Calculated properties

When the (001) scheelite-type cesium pertechnetate surface (10.4 Å thick film) is calculated with DFT-LDA, the E_vac − E_CBM is 4.0 eV.
When a neutral vacant oxygen site (VO) (2-fold site) in triclinic zinc metatitanate (space group #2) (30-atom cell, μi = μi(pure element)) is calculated with HSE06 hybrid DFT (remark: doubtful: a label or description may not fit the structure that was computed), the formation enthalpy is 4.7 eV.
We ran HSEsol on a (001) film of MgZrN2 (about 11 Å thick ({11-20} on the underlying hexagonal axes), with Cd for the outermost Mg) and found that its E_vac − E_CBM is 2.2 eV.
We ran BEEF-vdW on a neutral Li interstitial in BaMnS2O8 (space group P321) (36-atom cell, from the pure elements) (remark: doubtful: it includes the strain energy of another functional's geometry) and found that its formation enthalpy is 0.2 eV.
When a freestanding sheet of monoclinic HfNbS2Te2 (space group #10) (1-layer) is calculated with rVV10, the cleaving energy is 0.5 J/m2.
When a (11-20)-oriented slab of ordered Hf0.75Ti0.25P (about 7 Å thick, with antimony in place of the outermost phosphorus) is calculated with HSE06 hybrid DFT, the density of electronic states g(E) within roughly 0.2 eV on either side of the Fermi level is 0.420 states/eV per atom.
When Na substituting for Mg in Mg2Si2PAs3 (space group C2) (1 in 8) is calculated with HISS, the calculated largest Eg near the Fermi energy is 0.880 eV, the calculated electronic gap between occupied and empty levels is 0.872 eV, the total magnetic moment per cell is 1 μ_B and the largest on-site spin moment is 0.275 μ_B.
We ran r2SCAN meta-GGA on tetragonal Cs2IrCl4Br2 (space group #139) and found that its volume is 32 Å³ per atom.
We ran DFT-LDA on tetragonal Sn2TiO4 (space group #135) and found that its calculated largest Eg near the Fermi energy is 1.009 eV and its calculated electronic gap between occupied and empty levels is 1.009 eV. When Sn2TiO4 (P42/mbc) is measured, the band gap is 1.5 eV (powder, surface photovoltage spectroscopy).
We ran r²SCAN+rVV10 on Sr substituting for K (9-fold site) in K3Ni2F7 (space group I4/mmm) (1 in 6) (remark: not the ground state) and found that its calculated largest Eg near the Fermi energy is 1.867 eV and its calculated electronic gap between occupied and empty levels is 0.000 eV.
When the (001) orthorhombic iron tetraboride surface (9.0 Å thick film) is calculated with DFT (PBEsol), the surface energy σ is 2.8 J/m2.
We ran r²SCAN+rVV10+SOC on Pb substituting for P (site 1 of 3) in SrP2 (space group P21/c) (1 in 24) and found that its calculated largest Eg near the Fermi energy is 0.657 eV and its calculated electronic gap between occupied and empty levels is 0.000 eV. Measurements on undoped SrP2 (P21/c) find a band gap of 1.3 eV (UV-vis spectroscopy).
When monoclinic Zr2TiPdNi3P4 (space group #6) is calculated with r2SCAN meta-GGA, the volume is 15 Å³ per atom.
We ran DFT (PBEsol) on the (110) tetragonal MgFe4Rh5 surface (space group #123) (8.4 Å thick film) and found that its surface energy σ is 2.2 J/m2.
We ran HSE06 hybrid DFT on Al substituting for Hg in HgZn4SeTe4 (space group R3m) (1 in 4) and found that its substitution energy E_sub is 0.2 eV.
When monoclinic ZnCd3Si4As8 (space group #5) is calculated with HSE06 hybrid DFT, the ΔHf is -0.2 eV/atom.